Computed values

- LaNbO4 (I41/a): DFT (PBE) volume 14.4 Å³ per atom [measured: LaNbO4 (C2/c): volume 13.85 Å³/atom (diffraction)]
- (110)-oriented Ti2N2O surface (Cmc2_1, no. 36), 10.3 Å thin film: DFT (PBEsol) ionization potential 4.74 eV
- Al3GaAs4 (P-43m): hybrid DFT (HSE06) calculated band gap 1.92 eV [measured: Ga0.25Al0.75As (alloy, F-43m): band gap 2.0 eV (300 K, indirect, Schottky barrier photoresponse)]
- (11-20)-oriented Ga2PSb surface (P3m1, no. 156), 4.1 Å thin film: PBE+D3 ionization potential 5.32 eV
- gallium niobate (GaNbO4) (Cmmm, no. 65): DFT (PBEsol) lattice constant a 6.481 Å, lattice constant b 6.690 Å, lattice constant c 3.014 Å, density 5.760 g/cm³, mean distance to the nearest neighbour 1.975 Å, shortest distance between two atoms 1.969 Å
- β-Ga2O3 (C2/m), (100) surface, 17.9 Å film: DFT (LDA) calculated smallest direct gap 2.190 eV [measured: bulk Ga2O3 (β, C2/m): smallest direct gap 4.9 eV (ARPES)]
- cerium (Ce) (Fm-3m, no. 225), neutral vacancy, 27-atom supercell: DFT (PBEsol) mean outward shift of the defect site's first shell of neighbours -0.093 Å, largest shift of a host atom 0.093 Å
- Pt2TeSSe2, free-standing 2D crystal: DFT (PBE) (remark: doubtful) ionization potential 5.25 eV
- (11-20)-oriented VCoNiSi3 surface (R3m, no. 160), 7.6 Å thin film: DFT (PBEsol) mean distance to the nearest neighbour 2.275 Å, distance between the film's outermost nuclei 5.720 Å, shortest distance between two atoms 2.235 Å
- fluorite-type cobalt disilicide (Fm-3m, no. 225), neutral Si-site vacancy, supercell size: 24 atoms, chemical potential limit: Si-rich: DFT (LDA) defect formation energy 2.78 eV
- CaBe2Ge2 (Cmme), Ni substituting for Be (4-fold site), 1 in 12: revPBE density of states within about 0.4 eV of the Fermi level 0.231 states/eV per atom
- (11-20)-oriented Cd2SeTe surface (P3m1, no. 156), 4.5 Å thin film: DFT (PBEsol) surface energy 0.23 J/m²
- T′-La2CuO4 (I4/mmm), (100) surface, 5.9 Å film: DFT (PBEsol) surface energy 1.10 J/m²
- Hf2SnSiO8 (Cmm2, no. 35), neutral Si-on-Hf antisite (site 1 of 2), 24-atom supercell: DFT (r2SCAN) mean outward shift of the defect site's first shell of neighbours -0.190 Å, largest shift of a host atom 0.258 Å
- W2GeSi3 (Amm2, no. 38), neutral W-site vacancy (next to 2 Ge and 8 Si), 36-site supercell, all Δμ = 0 relative to the elemental phases: PET-OMat-S (machine-learned potential) defect formation energy 3.04 eV
- (11-20)-oriented HfMoCN surface (P3m1, no. 156), 5.9 Å thin film: DFT (PBEsol) work function 3.98 eV